Simulation summary

Formula	Space group	experimental value	Theory	Remark	Volume [Å³ per atom]
half-Heusler HfCoSb	-	-	LAK	-	19.0
CaV2O6	C2/m	-	PBE0	it relaxed far from the starting structure	15.1
tetragonal Heusler Rh2FeSn	-	-	r²SCAN	-	14.9
B2 ScPt	-	volume 17.45 Å³/atom (diffraction)	GGA-PBE	-	18.0
langbeinite-type Tl2Cd2(SO4)3	-	volume 14.69 Å³/atom (diffraction)	PBE+D3	D3 may have made this false	15.4
demicheleite-(Cl) (BiSCl)	-	volume 25.33 Å³/atom (diffraction)	GGA-PBE	it relaxed far from the starting structure	30.0
rocksalt SrTe	-	-	PBE+D3	-	36.2
TlAgSe2	P-31m	volume 28.01 Å³/atom (diffraction)	r2SCAN+D3	-	27.6